Calculated properties

hybrid DFT (HSE06) gives In2ScYN4 [P4/mmm, No. 123] a theoretical min. direct gap of 1.187 eV.

hybrid DFT (HSE06) gives Zr3N4 (trizirconium tetranitride) [R-3m, No. 166] (+1.6% isotropic strain within the (0001) plane) a theoretical min. direct gap of 1.962 eV. Experimentally, unstrained Zr3N4 (cubic (c-Zr3N4), I-43d) has a band gap of 1.6 eV.

HSE06+D3(BJ) predicts that SbOBr (antimonyl bromide) [P4/nmm, No. 129] has a theoretical min. direct gap of 2.831 eV.

DFT-PBEsol gives Zn2SeTe [P3m1] (at 2 GPa) a theoretical min. direct gap of 0.559 eV. Measurements on ZnSe0.5Te0.5 (alloy, F-43m) at ambient pressure find a band gap of 2.12 eV.

B3PW91 gives Zn3Mg2S5 [R3m, No. 160] a theoretical min. direct gap of 3.843 eV.

DFT (r2SCAN) gives Rb4AuCl3 [Cmmm] (on the lattice of Rb4AuBr3) a theoretical min. direct gap of 3.720 eV.

DFT (r2SCAN) predicts that Al4CdAs4S [R3m, No. 160] (+1% isotropic strain within the (10-10) plane) has a theoretical min. direct gap of 1.880 eV.

B3LYP gives ZnLa2BaS5 [I4/mcm, No. 140] a theoretical min. direct gap of 2.833 eV.

HSEsol gives NaK3Se2 [P-4m2, No. 115] (same cell size and shape as K3NaTe2) a theoretical min. direct gap of 2.388 eV.

r²SCAN0 gives hexagonal zinc telluride [P63mc, No. 186] (+1.5% [11-20] uniaxial strain, lateral dimensions fixed) a theoretical min. direct gap of 3.131 eV. Experimentally, ZnTe (P63mc) has a band gap of 2.3 eV (nanostructure, micro-photoluminescence of single nanowires at room temperature).

MGGAC predicts that CoAsO4 [C2/m] (+2.4% biaxial strain in the (100) plane) has a theoretical min. direct gap of 2.613 eV.

DFT (LDA) gives Li2NaRbTe2 [P4mm, No. 99] a theoretical min. direct gap of 1.938 eV.

DFT-PBEsol gives IrPS [P213, No. 198] a theoretical min. direct gap of 2.302 eV.

TPSS predicts that Al4N3P [Pm] (+3% biaxial strain in the (001) plane, other dimensions held) has a theoretical min. direct gap of 0.574 eV.

DSH predicts that orthorhombic silicon(IV) sulfide ([100]–[010] shear strain: +1.8%) (remark: doubtful: differences from other cells or methods may come from unequal k-meshes, smearings or other settings) has a theoretical min. direct gap of 5.167 eV.

AM05 predicts that PdLiKCl6 [P312, No. 149] has a theoretical min. direct gap of 1.532 eV.